First-principles data

| crystal | space group | system | theory | remark | result | lab value |
|---|---|---|---|---|---|---|
| Ba2TiSnO6 | P4/mmm | - | DFT (PBE) | - | volumetric mass density 6.456 g/cm3; mean NN distance 2.190 Å; lattice parameter along the a axis 4.109 Å; lattice parameter c 8.182 Å; Ba-site bond length averaged over the 12 nearest neighbours 2.902 Å | - |
| Mg2CdZn2O5 | R3m | R3m order with 10% unlike pairs | SevenNet-l3i5 (machine-learned potential) | - | configurational energy relative to the ordered R3m structure containing 40% unlike pairs 0.097 meV per atom | - |
| CaBe2CS | P3m1 | (0001) in-plane biaxial strain of +3.6% | GLLB-SC | - | computed smallest direct gap 3.711 eV | - |
| NbZrCrN3 | I4mm | (001) in-plane biaxial strain of -1% | DFT (PBE) | - | D(E) averaged from about 0.4 eV below to about 0.4 eV above E_F 0.404 states/eV per atom; energy relative to the unstrained structure 3.658 meV per atom; ⟨σ_∥⟩ (tension positive) -5.509 GPa | - |
| TiBi2AlO6 | R3 | - | PW91 | - | volume 12.0 Å^3/atom | - |
| zinc-blende ZnSe | - | - | PBE+U | - | Voigt–Reuss–Hill shear modulus 27.50 GPa; Hill-averaged Young's modulus 71.03 GPa; second-order elastic constant C11 80.09 GPa; second-order elastic constant C12 45.08 GPa; second-order elastic constant C44 37.23 GPa | shear modulus = 28.9 GPa (polycrystal, ultrasonic pulse-echo overlap), Young's modulus = 67 GPa (polycrystal, standard CVD), C11 = 80.7 GPa (zincblende, 298 K), C12 = 50.2 GPa (cubic, single crystal, 298 K), C44 = 44.1 GPa (cubic ZnS structure) |
| La4Hf3O12 | R-3 | - | MACE-MPA-0 (machine-learned potential) | - | min. optical phonon freq. at Γ (imag. as negative) 63.87 cm-1 | - |
| FePtNi6 | P4/mmm | - | DFT (PBEsol) | - | volume 11.1 Å^3/atom | - |
| MoRu | P-6m2 | +1.6% biaxial strain in the (0001) plane | PET-MAD-S 1.6 (machine-learned potential) | - | energy relative to the unstrained structure 6.649 meV per atom; ⟨σ_∥⟩ (tension positive) 4.850 GPa | - |
| In2GeSiO7 | Cm | +1.5% [100] uniaxial strain | DFT (PBEsol) | doubtful | directional harmonic mean hole mass ⟨1/m_h*⟩⁻¹ 1.541 m₀ | - |
| SiO2 | P1 | -1% biaxial strain in the (001) plane | DFT (PBEsol) | - | conduction-band effective mass 0.58 m₀ | SiO2 (amorphous): electron mass = 0.5 m_e (film, tunnelling effective mass, thermally grown thin oxide, Fowler-Nordheim tunnelling) |
| Al2TaNbO8 | Cm | - | DFT-LDA | doubtful | conduction-band effective mass 2.71 m₀ | - |
| WTiO4 | I-4m2 | - | MACE-MPA-0 (machine-learned potential) | doubtful: it relaxed to a cell whose proportions differ from the given one's by over 8% | volume 12.7 Å^3/atom | - |
| Ga6Al2NP7 | Pm | (100) in-plane biaxial strain of +1.6% | MACE-MPA-0+D3(BJ) (machine-learned potential) | - | volume 19.3 Å^3/atom | - |
| HfZrSe4 | R-3m | P = 6 GPa | SevenNet-l3i5 (machine-learned potential) | - | volume 20.1 Å^3/atom | - |
| Hf4C3Si | P63/mmc | - | r2SCAN meta-GGA | doubtful | D(E) averaged from about 0.4 eV below to about 0.4 eV above E_F 0.186 states/eV per atom | - |
| Ba2LaRuO6 | P-1 | - | r2SCAN meta-GGA | - | lattice parameter along the a axis 6.025 Å; unit-cell edge length b 6.027 Å; lattice parameter c 6.061 Å; volumetric mass density 6.468 g/cm3; mean NN distance 2.160 Å; shortest Ru–X distance (X any atom) 1.963 Å | - |
| BaCaW2O8 | I-4 | - | PET-MAD-S 1.6 (machine-learned potential) | - | compression modulus 74 GPa | - |
| MgZn4O5 | R-3m | (0001) in-plane biaxial strain of -1% | MACE-MPA-0 (machine-learned potential) | - | energy relative to the unstrained structure 2.111 meV per atom; ⟨σ_∥⟩ (tension positive) -3.402 GPa | - |
| α-cristobalite GeO2 | P41212 | -1.2% biaxial strain in the (001) plane | DFT (PBEsol) | - | energy relative to the unstrained structure 0.887 meV per atom; ⟨σ_∥⟩ (tension positive) -0.470 GPa | - |
| Si3GeSn2 | I-4m2 | P = 1 GPa | HSE06@PBE | - | computed smallest direct gap 0.811 eV | - |
| NbW2MoS8 | P3m1 | -3% biaxial strain in the (0001) plane | PBE+D3(BJ) | - | D(E) averaged from about 0.4 eV below to about 0.4 eV above E_F 0.197 states/eV per atom; energy relative to the unstrained structure 30.35 meV per atom; ⟨σ_∥⟩ (tension positive) -9.453 GPa | - |
| PrNi2Sb2 | I4/mmm | - | DFT (PBE) | not the ground state; doubtful | D(E) averaged from about 0.2 eV below to about 0.2 eV above E_F 1.917 states/eV per atom; spin polarization near the Fermi level 75.87 %; largest local magnetic moment (spin contribution) 2.226 μB | - |
| NbW3S8 | Pmm2 | - | vdW-DF-C09 | doubtful | D(E) averaged from about 0.4 eV below to about 0.4 eV above E_F 0.230 states/eV per atom | - |
| WMoTe4 | P-3m1 | (0001) in-plane biaxial strain of -0.75% | rev-vdW-DF2 | - | lattice parameter along the a axis 3.508 Å; lattice parameter c 28.28 Å; volumetric mass density 8.706 g/cm3; mean NN distance 2.729 Å; minimum distance from Te to its nearest neighbors 2.727 Å; d_max from Te to its first coordination shell 2.733 Å | - |
| wurtzite gallium monoarsenide | P63mc | +0.75% [0001] uniaxial strain | bond-order (force field) | - | energy relative to the unstrained structure 0.465 meV per atom; applied uniaxial stress (σ > 0 for tension) 0.882 GPa | - |
| MoTaS4 | P-6m2 | lattice parameters set to MoReS4 values | rev-vdW-DF2 | - | computed E_g 0.00 eV | - |
| LiNaO | P4/nmm | -2.4% (001) biaxial strain, out-of-plane dimension fixed | DFT (PBEsol) | - | min. optical phonon freq. at Γ (imag. as negative) 203.0 cm-1; average ε_∞ 2.940 | - |
| rock-salt lanthanum monoselenide | Fm-3m | - | DFT (PBE) | - | volume 28.4 Å^3/atom | volume = 27.60 Å³/atom (diffraction) |
| WSnS3Se | P3m1 | - | PBE+D3(BJ) | - | volume 20.2 Å^3/atom | - |
| WC-type niobium(III) nitride | - | - | DFT (PBE) | - | volume 10.9 Å^3/atom | volume = 10.44 Å³/atom (diffraction) |
| ScTiC2 | R-3m | +2% uniaxial strain along [0001], other dimensions held | RPBE | - | computed E_g 0.00 eV | - |